Computed values

compound	symmetry	case	expt.	theory	remark	calculated VBM–CBM gap [eV]
Al₄P₃As	R3m	(112̄0) face, slab thickness = 3.9 Å	-	HSE06+D3(BJ)	-	2.96
MgAs₂O₆	P4₂/mnm	(1 0 0) face, slab thickness = 8.9 Å	-	DFT (PBEsol)	-	1.73
AlSc₂N₃	I4/mmm	-	-	GLLB-SC	-	1.72
HgCdSSe	R3m	-	-	PBE+D3	doubtful: so small a gap may close between the k-points	0.03
AlN	P6̄m2	free-standing 2D crystal, 2L	bulk AlN (adamantine, P63mc): band gap = 6.2 eV (300 K)	HSE06@PBE	-	3.68
Ga₂InSe₂S	-	free-standing 2D crystal	-	r2SCAN meta-GGA	-	2.25
CsKNaAlH6	F-43m	-	-	DFT (PBE)	-	2.34
GaAl2As3	Imm2	-	-	HSE06@PBE	-	2.06
tetradymite-type Sb2SeTe2	R-3m	sheet, 3 layers	bulk Sb2SeTe2 (R-3m): band gap = 0.34 eV (296 K, optical transmission)	r2SCAN meta-GGA	-	0.36
HfGeO₄	Cmmm	(1 0 0) face, slab thickness = 9.8 Å	-	HSE06@PBE	-	2.19
BiNbCl	P3m1	free-standing 2D crystal, 2L	-	PBE+D3(BJ)	-	0.00
TaTiC	-	(112̄0)-oriented film, roughly 9 Å in thickness, outermost Ta sites occupied by Al	-	DFT (PBE)	-	0.00